Calculated properties

Ti3CN2 (space group Cmcm)
functional: DFT (r2SCAN)
volume: 9.7 Å³ per atom

δ-WN (space group P-6m2)
functional: PET-MAD-S 1.6 (machine-learned potential)
volume: 10.1 Å³ per atom
measured: volume = 10.23 Å³/atom (diffraction)

Si2CN4 (space group Aea2), +1.2% biaxial strain in the (001) plane
functional: PBE+D3(BJ)
volume: 13.4 Å³ per atom

BeCdSi2P4 (space group I-4), under an applied pressure of 4 GPa
functional: PET-OMat-S (machine-learned potential)
volume: 18.3 Å³ per atom